## Mn2SeTe in Cm
DFT-PBEsol results
magnetic moment: 0.00 μB per atom

## AlAsGaN in #25, uniaxially strained by -3% along [001]
DFT-PBE results
density of states within about 0.2 eV of the Fermi level: 0.115 states/eV per atom

## CoGeNiSi in #99
DFT (LDA) results
volume: 11.6 Å³ per atom

## ordered Zr0.25Ti0.75Si in #25
DFT-PBE results
formation energy: -0.52 eV per atom

## Sn4PbGe3 in P3m1
rSCAN results
remark: doubtful: it includes the strain energy of another functional's geometry
formation energy: 0.11 eV per atom

## AlIn2P3 in #156, uniaxial [0001] strain of +1.6%, laterally clamped
DFT (LDA) results
calculated smallest direct gap: 0.698 eV

## Al6As in #166
BLYP results
volume: 27.4 Å³ per atom

## ordered KTa0.5Nb0.5O3 in #123
DFT-PBEsol results
volume: 12.7 Å³ per atom

## ordered PbSe0.875Te0.125 in #12, -1% (100) biaxial strain
GFN1-xTB (tight binding) results
energy relative to the unstrained cell: 1.303 meV/atom
mean in-plane stress, positive in tension: -0.823 GPa

## AlBSb2 in #156
DFT-PBEsol results
volume: 23.3 Å³ per atom

## ordered Ge1.5Si1.5N4 in #6, -1.5% (001) biaxial strain
DFT-PBEsol results
volume: 11.2 Å³ per atom

## B20 RuGe in P213, -1% biaxial strain in the (111) plane
DFT-PBE results
lattice constant a: 4.866 Å
density: 10.01 g/cm³
mean distance to the nearest neighbour: 2.464 Å
shortest distance from Ru to its first shell of neighbours: 2.459 Å
longest distance from Ru to its first shell of neighbours: 3.008 Å
strain normal to the (111) plane: 0.649 %
experiment: unstrained RuGe (FeSi type, P213): a = 4.846 Å (x-ray diffraction)

## B2 RuTi in #221
DFT-PBEsol results
density of states within about 0.2 eV of the Fermi level: 0.269 states/eV per atom
mean Fermi velocity: 6.599 10⁵ m/s
shear modulus (Hill average): 117.0 GPa
Young's modulus (Hill average): 301.0 GPa
elastic constant C11: 448.7 GPa
elastic constant C12: 128.1 GPa

## CoCuNi in #156
PW91 results
density of states within about 0.2 eV of the Fermi level: 1.043 states/eV per atom
mean Fermi velocity: 3.075 10⁵ m/s
spin polarisation near the Fermi level: -66.77 %
largest spin moment on one atom: 1.625 μB

## ordered Mg0.375Cd0.625 in #156
DFT-PBEsol results
density of states within about 0.2 eV of the Fermi level: 0.354 states/eV per atom

## Pb4Se5Sn in #139
DFT (LDA) results
formation energy: -0.57 eV per atom

## ordered W0.5Mo0.5O3 in #31, +2% (010) biaxial strain, out-of-plane dimension fixed
r2SCAN+rVV10 results
calculated band gap: 1.92 eV

## ZrTiO4 in P-4m2, at 5 GPa
DFT-PBE results
remark: doubtful
electron effective mass: 1.01 electron masses

## CrN2W in #187, -1.5% (0001) biaxial strain
DFT-PBE results
density of states within about 0.2 eV of the Fermi level: 0.767 states/eV per atom
mean Fermi velocity: 3.606 10⁵ m/s
largest spin moment on one atom: 0.001 μB

## BAs in P63/mmc
DFT (LDA) results
remark: without LO-TO splitting
highest zone-center phonon: 851 cm⁻¹
experiment: BAs (zinc blende, F-43m): highest zone-centre phonon = 698 cm⁻¹ (single crystal, 294 K, Raman spectroscopy)

## ordered InP0.5As0.5 in #115, uniaxially strained by +2.25% along [001]
DFT-PBEsol results
energy relative to the unstrained cell: 2.118 meV/atom
uniaxial stress, positive in tension: 1.150 GPa

## ordered MoS0.5Se1.5 in #187, -1.5% (0001) biaxial strain
PBE+D3(BJ) results
hole mass (harmonic mean over directions): 1.333 m_e
energy relative to the unstrained cell: 6.619 meV/atom
mean in-plane stress, positive in tension: -3.681 GPa

## tetragonal BaTiO3 in P4mm, at 8 GPa
rigid-ion Morse (force field) results
remark: doubtful; without LO-TO splitting
highest zone-center phonon: 684 cm⁻¹
experiment: BaTiO3 (P4mm) at ambient pressure: highest zone-centre phonon = 515 cm⁻¹ (single crystal, Raman)

## ordered Hf0.5Zr0.25Ti0.25O2 in #65
DFT-PBEsol results
hole mass (harmonic mean over directions): 2.089 m_e

## CGe2O6 in #21
DFT-PBE results
electron effective mass: 0.54 electron masses

## ordered AlP0.5As0.5 in #160, under an applied pressure of 1.5 GPa
DFT-PBEsol results
change in volume: -1.805 %

## lutetium orthophosphate in #180
PBE+D4 results
hole mass (harmonic mean over directions): 4.039 m_e

## cadmium(II) oxide in #136
DFT-PBEsol results
volume: 17.0 Å³ per atom
experiment: CdO (Fm-3m): volume = 12.94 Å³/atom (diffraction)

## K2TlInO2Se2 in Pmm2, +2.4% shear strain between [100] and [001]
PET-OMat-S (machine-learned potential) results
energy relative to the unstrained cell: 0.278 meV/atom
shear stress: 0.137 GPa

## cubic PTO, using the BaTiO3 cell parameters
DFT-PBEsol results
bulk modulus: 153 GPa
experiment: unstrained PbTiO3 (P4mm): bulk modulus = 81.56 GPa

## AlInO5Zn2 in #194
DFT-PBEsol results
lowest optical phonon at the zone centre (negative if imaginary): 38.36 cm⁻¹
mean electronic relative permittivity: 4.248
long-wavelength refractive index (mean over directions): 2.061
birefringence (extraordinary less ordinary index): -0.028

## B4N3Sb in #44
PBE+D3(BJ) results
volume: 13.3 Å³ per atom